First-principles data

Hf1 Ru6 Sc3 Zr2 (space group Immm) by DFT (LDA) → density of states within about 0.4 eV of the Fermi level 0.545 states/eV per atom
Au2 Sc1 Ti1 (space group P4/mmm) by hybrid DFT (HSE06) → density of states within about 0.2 eV of the Fermi level 0.464 states/eV per atom, spin polarisation near the Fermi level -10.19 %, largest spin moment on one atom 1.242 μB
thallium(I) fluoride (space group P4/nmm), at p = 1 GPa by rVV10 → volume 20.7 Å³ per atom [experimental value: TlF (P4/nmm) at ambient pressure: volume 21.91 Å³/atom (diffraction)]
Fe1 Ti2 (space group Cmcm) by DFT (LDA) → density of states within about 0.2 eV of the Fermi level 0.776 states/eV per atom
Bi2 O7 Si2 (space group C2/m), at p = 3 GPa by DFT-PBEsol (remark: without LO-TO splitting) → top optical phonon 1030 cm⁻¹
TiMo3S6Te2 (space group P3m1) by HSE06+D3(BJ) → volume 18.5 Å³ per atom
Mo1 P2 V1 (space group P$\bar{3}$m1) by DFT (r2SCAN) → resistivity from phonons at 300 K (in the basal plane) 30.13 μΩ cm, resistivity from phonons at 300 K (along c) 14.27 μΩ cm, electron-phonon coupling constant λ 0.305, electrons' mean free path at 300 K 7.110 nm
fluorite-type PtAl2 (space group Fm-3m) by DFT (r2SCAN) (remark: doubtful) → density of states within about 0.4 eV of the Fermi level 0.327 states/eV per atom
Co2 Ge1 Zn2 (space group P$\bar{3}$m1), uniaxial [11$\bar{2}$0] strain of -2.4% by HISS → volume 13.0 Å³ per atom
Hf5 Si1 (space group R32), at the lattice parameters of Ti$_5$Si by DFT (r2SCAN) → density of states within about 0.2 eV of the Fermi level 0.627 states/eV per atom
C1 Si5 Y8 (space group I$\bar{4}$), +2.4% equibiaxial strain in (001), other strain components zero by WC → density of states within about 0.4 eV of the Fermi level 0.432 states/eV per atom
Mg4AgAl (space group I422) by DFT-PBEsol → volume 20.5 Å³ per atom